Calculated properties

* Cs₂Sr₂PAs [P4mm], biaxially strained by -1.5% in the (001) plane: PBE0 calculated band gap 2.53 eV
* Cu₆MoO₈ [Pm3̄], under uniaxial strain of -2.4% in the [110] direction: optB88-vdW calculated band gap 0.00 eV
* XeF₂ (xenon(II) fluoride) [I4/mmm], external pressure of 4 GPa: HSE06+D3 calculated band gap 4.10 eV
* Zn₃STe₂ [C222], (001)-plane biaxial strain: -2.25%, cell clamped out of plane: HSEsol calculated band gap 1.20 eV
* Li₂CrBr₄ [C2/m], biaxially strained by +0.8% in the (010) plane: HSE06 calculated band gap 2.99 eV
* Mg₃Pd₄Sn₂ [P3̄m1]: HSE12s+SOC calculated band gap 0.00 eV
* Ba2Si3O8 [P21], +0.75% biaxial strain in the (001) plane: HSE06 calculated band gap 6.25 eV
* TiMo₂TaSi₄ [Pmm2], biaxially strained by -2.4% in the (100) plane: LDA calculated band gap 0.00 eV
* Zr₅As₄ [P6₃/mcm]: r2SCAN calculated band gap 0.00 eV
* CaZnAsI [R-3m], +5.4% shear strain between [1-100] and [0001]: SOGGA calculated band gap 0.61 eV
* MnTe₂ (manganese ditelluride) [Cmce], biaxially strained by -0.8% in the (001) plane: HSE06 calculated band gap 0.00 eV
* wolframite-type nickel(II) molybdate [P2/c], uud state: HSE06 calculated band gap 2.75 eV [experimental value: NiMoO4 (P2/c): band gap 1.7 eV (polycrystal, 295 K, optical reflectance edge)]
* AlSe (aluminium monoselenide) [Pnnm]: evGW@r²SCAN calculated band gap 2.82 eV
* AlMo [I4₁/amd]: HSE06 calculated band gap 0.00 eV
* Al₄Se₃S₂ [C2/m], in the unit cell of In₄Se₃S₂: r2SCAN calculated band gap 0.00 eV
* LaCo₂SiN [Cmcm], in the unit cell of LaMn₂SiN: HSE06 calculated band gap 0.00 eV
* YScO3 [Pnma], -2% uniaxial strain along [001]: evGW0@r²SCAN calculated band gap 7.20 eV [experimental value: YScO3 (amorphous): band gap 6.0 eV (film)]
* W2Mo2Se3Te5 [P3m1], -4.5% biaxial strain in the (0001) plane: HSE06@PBE calculated band gap 0.87 eV
* Ca₄Hf₃O₁₀ [I4/mmm], in the unit cell of Sr₄Hf₃O₁₀: LDA calculated band gap 3.41 eV
* FeCo₄Pt₆Mn [Pmm2]: HSEsol calculated band gap 0.00 eV
* MgAl₂P₂ [P6₃/mmc]: AM05 calculated band gap 0.00 eV
* C₁₀H₁₆N₂O₃Se₄ [C2/c]: DD-r²SCANH calculated band gap 4.59 eV
* CsScCdF₆ [P312]: HSE06 calculated band gap 7.32 eV
* AgMn₂SbTe₄ [I4̄2m], in the unit cell of AgCu₂SbTe₄: HSE06 (remark: doubtful) calculated band gap 0.30 eV
* La₄As₂SSe₂ [C2/m], under uniaxial strain of +1% in the [010] direction: PBEsol calculated band gap 0.00 eV
* 1T-vanadium(IV) sulfide, external pressure of 1.5 GPa: LDA calculated band gap 0.00 eV
* Pb₃Ge₂Sn [I4̄m2]: HSE06 calculated band gap 0.00 eV
* CdSn₄Se₅ [R3̄m], in the unit cell of MgSn₄Se₅: r2SCAN calculated band gap 0.00 eV
* TiPdAu [I4mm]: mTASK calculated band gap 0.00 eV
* Y₂TaN₃O [Immm]: HSE06 calculated band gap 1.21 eV
* BeHg₃S₄ [P4̄3m], biaxially strained by +2.4% in the (001) plane: M06-SX calculated band gap 1.47 eV
* Sn2SiGe2 [R3m], +2.4% biaxial strain in the (0001) plane, other dimensions held: BLYP calculated band gap 0.00 eV